DFT results

Compound; Space group; Case; observed; Theory; Remark; Result
LaRhP (lanthanum rhodium phosphide); I41md; Sb substituting for P (Sb(P)), 1/10 substitution; -; r²SCAN; -; substitutional energy 1.09 eV
Hf2CrN3 (hafnium chromium nitride); Immm; -; -; N12; -; net spin moment 0.35 μ_B/atom
Zr2NbCN2; P-3m1; Si substituting for C, 25% Si; -; HSEsol; -; D(E) averaged from about 0.4 eV below to about 0.4 eV above E_F 0.259 states/eV per atom
Nb-Cu-Al compound Nb2Cu3Al; P63/mmc; (10-10) surface plane, 8.5 Å thick layer; -; HSE06; -; net spin moment 0.07 μ_B/atom
manganese silicon telluride (Mn3Si2Te6); P-31c; -; ordered moment 4.2 μB (single crystal, for Mn, 4 K, single-crystal neutron diffraction); GAM; not the ground state; largest atomic spin magnetic moment 4.431 Bohr magnetons
Sr2OBr2; Ibam; -; -; HSE06; -; "calculated largest energy gap near the Fermi level 4.836 eV; calculated energy gap between occupied and unoccupied states 4.836 eV"
Cd2SPo(110); I-42d; 8.9 Å thick layer; -; HSEsol; -; electron affinity (EA) 4.03 eV
Cs2CaCl2I2; I4/mmm; -; -; HSE06; -; "calculated largest energy gap near the Fermi level 5.372 eV; calculated energy gap between occupied and unoccupied states 5.372 eV"
Y6NiI10 (yttrium nickel iodide); P-1; Te substituting for I (Te(I)) (site 2 of 5), 5% Te substitution; -; r²SCAN; -; "total spin magnetic moment of the cell 1 Bohr magnetons; largest atomic spin magnetic moment 0.070 Bohr magnetons"
Mg-Ni compound MgNi2; Fd-3m; Mn substituting for Ni (Mn(Ni)), 1/16 substitution; -; r²SCAN; doubtful; substitutional energy 0.07 eV
TiTa2WN4 (titanium tantalum tungsten nitride); P3m1; (11-20) surface plane, 7.2 Å thick layer; -; r2SCAN+D3(BJ)+SOC; -; D(E) averaged from about 0.2 eV below to about 0.2 eV above E_F 0.537 states/eV per atom
Ti-Al compound Ti2Al3; P4/m; (110) surface plane, 8.9 Å thick layer; -; HSEsol; -; D(E) averaged from about 0.2 eV below to about 0.2 eV above E_F 0.547 states/eV per atom
Ga4Al3P7 (gallium aluminum phosphide); Imm2; neutral vacant Al site (Va(Al)) (site 2 of 2), 28-site supercell; -; r²SCAN; doubtful: the moment doesn't fit the electron count, so bands are partly filled on this k-mesh; "total spin magnetic moment of the cell 2 Bohr magnetons; largest atomic spin magnetic moment 0.383 Bohr magnetons"
Ba3YNb2O9 (barium yttrium niobium oxide); P-3m1; neutral native Y interstitial (Y(i)), 30-site supercell; -; PBEsol; -; D(E) averaged from about 0.4 eV below to about 0.4 eV above E_F 0.293 states/eV per atom
Hf-Nb-Mo compound HfNb2Mo; P4/mmm; (110) surface plane, 4.6 Å thick layer; -; HSE06; -; calculated band gap 0.00 eV
SrBaSbCl; R3m; -; -; HISS; -; elastic-constant Debye temperature T_D 123.4 K
Zr3Ti5N8; F222; P substituting for N (site 2 of 5), 1 in 16; -; LDA; doubtful: it includes the strain energy of another functional's geometry; substitutional energy 4.32 eV
KSnFI2; P21/m; Br substituting for I (5-fold site), 1 in 12; -; HSE06+D3(BJ); -; "calculated largest energy gap near the Fermi level 3.356 eV; calculated energy gap between occupied and unoccupied states 3.356 eV"
TiAl3N4 (titanium aluminum nitride); I4/mmm; (100) surface plane, 6.2 Å thick layer; -; PBEsol; -; D(E) averaged from about 0.2 eV below to about 0.2 eV above E_F 0.387 states/eV per atom
Be2HgZnTe4 (beryllium mercury zinc telluride); P3m1; -; -; r²SCAN; -; "a-axis length 4.212 Å; unit-cell edge length c 14.13 Å"
D019 Fe3Ge; P63/mmc; (10-11) surface, 9.0 Å film; -; optPBE-vdW; -; net spin moment 1.59 μ_B/atom
Mg2RuSn; P63/mmc; (0001) surface, 8.6 Å film; -; MS-B86bl; -; vacuum work function 3.13 eV
hexagonal tungsten silicide; P6222; vanadium substituting for Si, 1/18 substitution; -; r2SCAN+D3(BJ); -; substitutional energy 0.91 eV
Cs2MoBr6; Fm-3m; S substituting for Br, 1 in 24; -; PBEsol; -; "D(E) averaged from about 0.4 eV below to about 0.4 eV above E_F 0.359 states/eV per atom; near-E_F spin polarization 97.96 %; total spin magnetic moment of the cell 7 Bohr magnetons; largest atomic spin magnetic moment 1.547 Bohr magnetons"
Fr3RbCu3Ag; Fmmm; -; -; r²SCAN; -; atomic volume 41.1 Å^3/atom
ZrNi2Ge3 (zirconium nickel germanide); I4/mmm; Si substituting for Ge (Si(Ge)) (7-fold site), 1/12 substitution; -; HSE06; -; substitutional energy -0.30 eV
AsTe2(0001); P-3m1; 10.9 Å thick layer; -; HLE17; -; D(E) averaged from about 0.2 eV below to about 0.2 eV above E_F 1.304 states/eV per atom
ScAuIn; P63/mmc; (10-10) surface, 12.4 Å film; -; r²SCAN; -; vacuum work function 3.06 eV
roquesite (copper indium disulfide); -; Ca substituting for Cu (Ca(Cu)), 1/8 substitution; -; r2SCAN+D3(BJ)-ATM; -; substitutional energy -1.77 eV
Mn-Ru compound MnRu3; Pmmn; (100) surface plane, 8.3 Å thick layer; -; PET-OMat-S (machine-learned potential); -; surface energy σ 2.29 J/m^2
MgCd2HgTe4 (magnesium cadmium mercury telluride); P3m1; (11-20) surface plane, 4.6 Å thick layer; -; HSE06; -; calculated smallest direct gap 2.944 eV
Ti-Ni-Al compound Ti2Ni2Al; P4/mbm; -; -; r²SCAN; -; D(E) averaged from about 0.4 eV below to about 0.4 eV above E_F 0.616 states/eV per atom